Simulation summary

When MgZr₂Zn (P4/mmm) is calculated with SG4, the DOS near EF (about ±0.2 eV) is 0.901 states/eV per atom. We ran hybrid DFT (HSE06) on Sr₂PtPd₃ (R3̄m) ((101̄0) plane strained biaxially by +0.8%) and found that its mean atomic volume is 20 Å³/atom. We ran DFT (LDA) on Na₂AlGaS₄ (I4̄) and found that its static εr is 8. We ran r2SCAN+D3(BJ)-ATM on Sc₆CuAuIn₄ (I4/mmm) ((001) plane strained biaxially by -1.5%) and found that its mean atomic volume is 21 Å³/atom. We ran optB88-vdW on Rb₆H₄IBr (C2/m) (lattice parameters set to Cs₆H₄IBr values) and found that its calculated lowest direct bandgap is 3.028 eV. We ran optB88-vdW on Ir₆Zn₃Al₂Ga (Immm) (remark: doubtful: it includes the strain energy of another functional's geometry) and found that its ΔE_mix vs. Fm3̄m Ir₂ZnGa and Fm3̄m Ir₂ZnAl is -1.511 meV/atom. We ran OFR2 on TiNb₂CN₂ (P3̄m1) and found that its heat of formation is -1.3 eV/atom. When Ga₇P₆As (R3m) is calculated with MGGAC, the hole effective mass (harmonic mean over directions) is 0.329 m_0. We ran DD-r2SCANH on CuAu-type InGaP₂ (uniaxial [001] strain of -0.5%) and found that its calculated VBM–CBM gap is 1.8 eV. In the lab, InGaP2 (phase not stated) shows a band gap of 1.83 eV (p-type). We ran MN12-SX on InAlPSb (R3m) ((0001) plane strained biaxially by -1.2%) (remark: doubtful) and found that its calculated VBM–CBM gap is 0.2 eV. We ran DFT (r2SCAN) on Nb5VAl2 (I4/mmm) and found that its calculated VBM–CBM gap is 0.0 eV. We ran PET-OMat-S (machine-learned potential) on ScRhZn₂ (I4/mmm) and found that its heat of formation is -0.6 eV/atom. When MnFe₂ZnN (P4/mmm) (+2% biaxial strain parallel to (110), zero out-of-plane strain) is calculated with PET-OMat-S (machine-learned potential), the energy relative to the unstrained structure is 5.859 meV/atom and the direction-averaged in-plane stress σip (positive for tension) is 4.148 GPa. We ran DFT (r2SCAN) on NbNiSn (F4̄3m) and found that its calculated VBM–CBM gap is 0.0 eV. We ran PET-OMAD-S (machine-learned potential) on Mg5Se2Te3 (I-4m2) and found that its heat of formation is -1.0 eV/atom. We ran WC on Rb₂MgHgF₆ (Fm3̄m) and found that its mean atomic volume is 16 Å³/atom. We ran OFR2 on Li₂CaMg₃Au₆ (Cmmm) and found that its DOS near EF (about ±0.4 eV) is 0.313 states/eV per atom and its ΔE_mix vs. P4/mmm CaMgAu₂ and P4/mmm LiMgAu₂ is 37.70 meV/atom. We ran hybrid DFT (HSE06) on InGa₃PSb₂As (Pmm2) (uniaxial [001] strain of -2%) and found that its minimum optical phonon frequency ω_min at the Γ point (imaginary modes negative) is 58.71 cm⁻¹. We ran SOGGA on In₅As₄Sb (I4̄m2) (uniaxial [001] strain of +0.8%) and found that its energy relative to the unstrained structure is 0.250 meV/atom and its uniaxial stress (tension positive) is 0.353 GPa. We ran r2SCAN50 on GaAl₃P₂As₂ (Pmm2) and found that its calculated VBM–CBM gap is 4.2 eV. We ran DFT (PBEsol) on HfV₂In₄ (I4/mmm) (remark: doubtful: the cell is unstable against strain in DFT) and found that its elastic tensor component C11 is 134.6 GPa, its elastic tensor component C12 is 165.2 GPa, its elastic tensor component C13 is 60.53 GPa, its elastic tensor component C33 is 207.7 GPa and its elastic tensor component C44 is 56.17 GPa. We ran hybrid DFT (HSE06) on LiZnAsO₄ (I4̄) (lattice parameters set to LiZnPO₄ values) and found that its minimum optical phonon frequency ω_min at the Γ point (imaginary modes negative) is 173.0 cm⁻¹. When SrZnW₂O₈ (I4̄) is calculated with DFT (PBEsol), the minimum optical phonon frequency ω_min at the Γ point (imaginary modes negative) is -80.38 cm⁻¹, the average ε∞ is 4.433, the directionally averaged long-wavelength refractive index is 2.106 and the birefringence Δn (ne − no) is 0.013. When Al₃N₂P (P3m1) (+1.5% shear deformation between [0001] and [112̄0]) is calculated with r2SCAN-L, the DOS near EF (about ±0.4 eV) is 0.036 states/eV per atom, the energy relative to the unstrained structure is 0.582 meV/atom and the τ_shear is 0.978 GPa. We ran hybrid DFT (HSE06) on Ga₄AlAs₂Sb₃ (Imm2) and found that its calculated lowest direct bandgap is 0.767 eV and its hole effective mass (harmonic mean over directions) is 0.119 m_0. When LaRuGe (P4/nmm) is calculated with DFT (PBEsol), the intrinsic resistivity at 300 K is 55 μΩ-cm. When iridium (uniaxial [111] strain of -1.5%) is calculated with DFT (r2SCAN), the phonon resistivity ρph perpendicular to c at T = 300 K is 4.529 μΩ-cm, the phonon resistivity ρph parallel to c at T = 300 K is 4.567 μΩ-cm, the electron-phonon coupling constant λ is 0.422 and the mean free path of electrons at 300 K is 8.783 nm. Experiment gives unstrained Ir (Fm-3m) a resistivity of 5.3 μΩ cm (293 K), a resistivity of 5.29 μΩ cm (electrical conductivity) and an electron–phonon coupling constant of 0.34 (by McMillan's formula). When Mg₃Cd₃Se₂Te₄ (P3m1) is calculated with AM05+U, the calculated VBM–CBM gap is 1.0 eV. When LiCuIn₂Te₃Se (Cm) is calculated with PET-OMat-S (machine-learned potential), the vt (polycrystal) is 1.745 km/s and the θD from the mean sound velocity is 185.3 K. When zinc blende boron phosphide (uniaxial [110] strain of -1%) is calculated with r2SCAN+D3(BJ)-ATM (remark: without LO-TO splitting), the ω_max(Γ) is 838 cm⁻¹. As measured, unstrained BP (zinc blende, F-43m) has a highest zone-centre phonon of 794 cm⁻¹ (300 K, Raman scattering). When wurtzite cadmium selenide (P6₃mc) is calculated with DFT (r2SCAN), the mean phonon thermal conductivity κph at a temperature of 300 K is 8.234 W/m·K, the lattice thermal conductivity perpendicular to the c axis at 300 K is 8.106 W/m·K, the c-axis phonon thermal conductivity κph at T = 300 K is 8.489 W/m·K and the lattice thermal conductivity (κxx + κyy + κzz)/3 at 300 K with one isotope per element is 8.451 W/m·K. As measured, it has a thermal conductivity of 0.09 W/(cm K), or 9 W/(m K) (wurtzite, 300 K), a thermal conductivity of 6.2 W/(m K) (hexagonal, point group 6mm, single crystal, in the basal plane, 293 K) and a thermal conductivity of 6.9 W/(m K) (hexagonal, single crystal, along c, undoped). When In₂AlSb₃ (Cm) is calculated with rev-vdW-DF2, the DOS near EF (about ±0.2 eV) is 0.423 states/eV per atom.